Cd2SSe (Pmc2_1) / DFT-PBEsol / cell volume per atom 26.5 A^3/atom
Pt2Y (Fd-3m) / DFT (LDA) / cell volume per atom 17.9 A^3/atom; vs measured: volume 18.34 Å³/atom (diffraction)
O4Rh3 (Fd-3m) / DFT-PBEsol / cell volume per atom 11.4 A^3/atom
AsGa3Sb2 (P3m1) / PET-OMAD-S+D3(BJ) (machine-learned potential) / cell volume per atom 25.6 A^3/atom
Ge3N4 (I-43d) / PET-MAD-S 1.6 (machine-learned potential) / cell volume per atom 11.2 A^3/atom
Hf4Co7Ge6 (Im-3m), at 2.5 GPa / PET-OMAD-S (machine-learned potential) / cell volume per atom 13.5 A^3/atom
Chevrel-phase InMo6Se8 (R-3), ε_biax = +1% in the (0001) plane / GFN1-xTB (tight binding) / cell volume per atom 20.2 A^3/atom
BeTe (Fm-3m) / WC / cell volume per atom 18.9 A^3/atom
In2GaP2Bi (P3m1), -1.5% biaxial strain in the (0001) plane / DFT (LDA) / cell volume per atom 26.0 A^3/atom
Al4NP3 (P-43m) / GFN1-xTB (tight binding) / cell volume per atom 19.2 A^3/atom
As2GeSn (I-42d) / AM05 / cell volume per atom 24.9 A^3/atom
Al2O6SrZr (I-42m) / SevenNet-0 (machine-learned potential) / cell volume per atom 10.4 A^3/atom
Bi (P4/nmm) / optB88-vdW / cell volume per atom 35.0 A^3/atom; vs measured: Bi (R-3m): volume 35.39 Å³/atom (diffraction)
As4Cu3Mg3 (P-43m), ε_biax = +1% in the (001) plane / DFT-PBE / cell volume per atom 20.6 A^3/atom
AgAs2GaZn (P2/m) / DFT (LDA) / cell volume per atom 18.7 A^3/atom
MoSi4W (Cmme) / DFT-PBE / cell volume per atom 13.7 A^3/atom
AgLiPd2 (Fm-3m) / PET-OMat-S (machine-learned potential) / cell volume per atom 15.5 A^3/atom
AsIn4NP2 (Amm2), under 8 GPa / DFT-PBEsol / cell volume per atom 21.2 A^3/atom
S7SeW4 (Cm) / PBE+D3(BJ) / cell volume per atom 17.7 A^3/atom
Ba2SrSn3O9 (Cmmm) / rigid-ion Morse (force field) / cell volume per atom 13.8 A^3/atom
CeMg2Si2-type As2BaPd2 / DFT-r2SCAN / cell volume per atom 22.3 A^3/atom
NbO6Sr2V (P4/mmm) / DFT-PBE / cell volume per atom 12.7 A^3/atom
BGa2InN4 (P3m1), under 12 GPa / GFN1-xTB (tight binding) / cell volume per atom 11.1 A^3/atom
Al3Ga3WO12 (R3), at 6 GPa / PET-OMat-S+D3(BJ) (machine-learned potential) / cell volume per atom 9.5 A^3/atom